Formula, Space group, System, observed, Theory, Mean atomic volume [A^3/atom]
Lu3ScPb2Te2, P4/mmm, -, -, r²SCAN, 27.9
AuCu3-type ThSn3, -, no spin, ThSn3 (Pm-3m): volume 26.31 Å³/atom (diffraction), r²SCAN+rVV10, 26.3